Calculated properties

| crystal | space group | system | theory | result | expt. |
|---|---|---|---|---|---|
| Mo3Al | Immm | - | MS1 | mean atomic volume 15.3 Å^3/atom | - |
| Ta2Ge | I4/mmm | on the lattice of Ta2Sn | hybrid DFT (HSE06) | θ_D^el 296.1 K | - |
| V3TiC2N2 | P-6m2 | - | hybrid DFT (HSE06) | calculated electronic band gap 0.00 eV | - |
| Sn3PdNi3 | Cm | - | DFT (PBEsol) | lattice parameter a 11.88 Å; lattice constant b 4.058 Å; c-axis lattice parameter 5.039 Å; volumetric mass density 9.302 g/cm^3; avg. NN distance r_NN 2.510 Å; ∠(a, c) of the conventional cell 110.2 ° | - |
| WCrCo | Imma | - | DFT (PBEsol) | mean atomic volume 12.2 Å^3/atom | - |
| Al3GaSbPAs2 | Imm2 | Imm2 order with 100% unlike pairs | DFT (PBEsol) | mean atomic volume 23.6 Å^3/atom | - |
| Cs2LiAlH6 | Fm-3m | - | DFT (PBEsol) | K_0 28 GPa | - |
| MgLa2HfO6 | R3 | on the lattice of MgY2HfO6 | hybrid DFT (HSE06) | calculated electronic band gap 6.35 eV | - |
| ZnWSi2 | I-4m2 | - | DFT (r2SCAN) | E_f 0.34 eV/atom | - |
| VMo3S8 | Imm2 | - | MS0 | electronic density of states near the Fermi level (within about 0.4 eV) 0.258 states/eV per atom | - |
| PtZrGe | Pnma | +1% biaxial strain in the (001) plane | PET-OMat-S (machine-learned potential) | mean atomic volume 17.6 Å^3/atom | unstrained PtZrGe (Pnma): volume 16.91 Å³/atom (295 K, diffraction) |
| Zn3Mg3Se5Te | P3m1 | - | DFT (r2SCAN) | calculated electronic band gap 1.44 eV | - |
| Ca2MgCu2 | Immm | - | DFT (PBEsol) | mean atomic volume 22.2 Å^3/atom | - |
| GeSi5C6 | P-4m2 | - | DFT (PBEsol) | θ_D^el 1038 K | - |
| SnGaCa | P6_3/mmc | at 3 GPa | BEEF-vdW | electronic density of states near the Fermi level (within about 0.4 eV) 0.170 states/eV per atom | - |
| beta-MgMoO4 | C2/m | +3% uniaxial strain along [100] | DFT (PBEsol) | calculated direct band gap 3.632 eV | MgMoO4 (C2/m): optical gap 4.97 eV (the energy at which the edge's Urbach tails converge, from 100 to 500 K, by optical absorption, on a single crystal) |
| CuNi2Pd4Co | P4mm | - | DFT (r2SCAN) | magnetic moment per atom 0.61 μ_B/atom | - |
| Al3Ga5Se7S | P3m1 | - | r2SCAN+D3(BJ) | mean atomic volume 24.2 Å^3/atom | - |
| CdGeP2 chalcopyrite | - | - | hybrid DFT (HSE06) | lattice parameter a 5.762 Å; c-axis lattice parameter 10.84 Å; volumetric mass density 4.561 g/cm^3; avg. NN distance r_NN 2.393 Å; shortest center-to-vertex distance in the Cd coordination polyhedron 2.569 Å; longest Cd bond length in the first coordination shell 2.569 Å | a = 5.741, c = 10.775 Å (chalcopyrite, 298 K), density 4.48 g/cm³ (chalcopyrite) |
| Pd18Ta2Cd3Zn | I4mm | - | DFT (PBEsol) | E_f -0.39 eV/atom | - |
| TiLa2MgO6 | R-3 | - | hybrid DFT (HSE06) | volumetric mass density 6.144 g/cm^3; avg. NN distance r_NN 2.047 Å; lattice parameter a 5.578 Å; c-axis lattice parameter 13.42 Å; mean distance d_avg of the 6 nearest atoms from the Ti site 1.948 Å | - |
| Hf2SiGeO8 | I-4m2 | - | hybrid DFT (HSE06) | calculated electronic band gap 6.97 eV | - |
| CoRh2W | Ama2 | - | DFT (PBEsol) | magnetic moment per atom 0.15 μ_B/atom | - |
| Au4Pd3Hf2 | C2/m | +1.6% uniaxial strain along [010] | DFT (r2SCAN) | lattice parameter a 9.293 Å; lattice constant b 4.061 Å; c-axis lattice parameter 8.665 Å; volumetric mass density 15.92 g/cm^3; avg. NN distance r_NN 2.808 Å; shortest center-to-vertex distance in the Pd coordination polyhedron 2.763 Å | - |